With MS2, we obtain for orthorhombic MgHgSeTe [No. 25] a hole mass (harmonic mean over directions) of 0.211 m_e.

With DFT-PBE, we obtain for tetragonal WCrO<sub>6</sub> [No. 123] (-2% biaxial strain in the (001) plane) a volume of 12.5 Å³ per atom.

With DFT-PBE, we obtain for tetragonal YTaO<sub>4</sub> [No. 115] a computed band gap of 2.40 eV. As measured, YTaO4 (phase not stated) has an optical gap of 5.1 eV (undoped, absorption and luminescence spectra).

Calculations on tetragonal FeCoGa<sub>2</sub> [No. 123] (on the lattice of FePtGa2) with DFT-PBEsol yield a density of states within about 0.2 eV of the Fermi level of 0.869 states/eV per atom, a mean Fermi velocity of 2.340 10⁵ m/s, a spin polarisation near the Fermi level of -58.15 % and a largest spin moment on one atom of 1.113 μB.

Calculations on hexagonal WO3 [P6/mmm] with DFT-PBEsol yield a volume of 15.0 Å³ per atom. In experiments on it, the volume is 14.99 Å³/atom (diffraction).

With DFT-PBE, we obtain for tetragonal NaLaVO<sub>4</sub> [No. 107] (spins alternating (101) planes) a largest spin moment on one atom of 0.778 μB and an energy relative to the ferromagnetic start of -7.03 meV per V atom.

Calculations on rhombohedral LiAsF<sub>6</sub> [No. 148] (+1.6% biaxial strain in the (0001) plane) with DFT-r2SCAN yield a lattice constant c of 12.93 Å, a mean distance to the nearest neighbour of 1.777 Å, a shortest distance from As to its first shell of neighbours of 1.743 Å, a longest distance from As to its first shell of neighbours of 1.743 Å and a strain normal to the (0001) plane of -0.825 %. When unstrained LiAsF6 (R-3) is measured, a = 5.016, c = 13.028 Å (powder XRD).

With DFT-PBEsol, we obtain for NaAgLi2H8N4 [C2] a lattice constant a of 7.739 Å, a lattice constant b of 10.19 Å, a lattice constant c of 5.363 Å, a density of 2.258 g/cm³, a mean distance to the nearest neighbour of 1.308 Å and a β of the conventional cell of 133.4 °.

With DFT-PBEsol, we obtain for tetragonal ordered Hf<sub>0.25</sub>Zr<sub>0.75</sub>O<sub>2</sub> [No. 115] a computed band gap of 4.10 eV.

Calculations on rhombohedral ordered Sc<sub>0.5</sub>In<sub>0.5</sub>N [No. 166] (+2.4% uniaxial strain along [1-100]) with DFT-PBE (remark: without LO-TO splitting) yield a highest zone-center phonon of 555 cm⁻¹.

With PBE+D3(BJ), we obtain for MoWSe4 [P-3m1] (+1.2% uniaxial strain along [11-20]) (remark: doubtful) an electron effective mass of 0.54 electron masses.

Calculations on orthorhombic In<sub>2</sub>B<sub>4</sub>Sb<sub>3</sub>P<sub>3</sub> [No. 38] with PBE+D3(BJ) yield a density of states within about 0.4 eV of the Fermi level of 0.386 states/eV per atom.

With rSCAN, we obtain for monoclinic Y<sub>2</sub>HfTiO<sub>7</sub> [No. 8] a hole mass (harmonic mean over directions) of 1.592 m_e.

With BLYP, we obtain for a two-dimensional (2D) nanosheet of W<sub>2</sub>MoS<sub>3</sub>Se<sub>3</sub> (+1.2% uniaxial strain in its plane, at right angles to a shortest lattice vector) (remark: doubtful) an electron affinity of 3.60 eV.

With DFT-r2SCAN, we obtain for monoclinic ordered TiSi<sub>0.75</sub>Ge<sub>0.25</sub> [No. 10] (+2% biaxial strain in the (100) plane) a lattice constant a of 4.220 Å, a lattice constant b of 3.715 Å, a lattice constant c of 7.726 Å, a density of 4.785 g/cm³, a mean distance to the nearest neighbour of 2.666 Å and a shortest distance from Si to its first shell of neighbours of 2.643 Å.

With PET-OMat-S (machine-learned potential), we obtain for orthorhombic CaEuAl<sub>8</sub> [No. 65] a formation energy of -0.25 eV per atom.

Calculations on orthorhombic ordered MoSe<sub>1.5</sub>Te<sub>0.5</sub> [No. 44] (-3% biaxial strain in the (010) plane) with rev-vdW-DF2 yield a volume of 20.8 Å³ per atom.

With DFT (LDA), we obtain for trigonal CoNiCu [No. 156] (-0.75% biaxial strain in the (10-10) plane) a lattice constant c of 5.980 Å, a density of 9.812 g/cm³, a mean distance to the nearest neighbour of 2.393 Å, a shortest distance from Ni to its first shell of neighbours of 2.381 Å, a longest distance from Ni to its first shell of neighbours of 2.466 Å and a strain normal to the (10-10) plane of 0.629 %.

With vdW-DF-cx, we obtain for TaGeSi [I4mm] a density of states at the Fermi level of 0.283 states/eV per atom and a mean Fermi velocity of 7.773 10⁵ m/s.

With DFT-HSE06, we obtain for orthorhombic ordered PbS<sub>0.875</sub>Se<sub>0.125</sub> [No. 42] a computed smallest direct gap of 1.605 eV.

With DFT-PBEsol, we obtain for monoclinic Ti<sub>3</sub>PtSi<sub>4</sub> [No. 6] (-1% biaxial strain in the (001) plane) a longest distance from Si to its first shell of neighbours of 2.805 Å and a strain normal to the (001) plane of 1.506 %.

Calculations on trigonal MoReTe<sub>4</sub> [No. 164] with DFT-PBE yield a magnetic moment of 0.12 μB per atom.

With WC, we obtain for rock-salt ScN [No. 225] (remark: without LO-TO splitting) a highest zone-center phonon of 311 cm⁻¹. In the lab, ScN (Fm-3m) shows a highest zone-centre phonon of 340.7 cm⁻¹ (film, spectroscopic ellipsometry).

With PW91, we obtain for hexagonal BeY<sub>2</sub>As<sub>2</sub>Te [No. 187] an electron effective mass of 0.58 electron masses.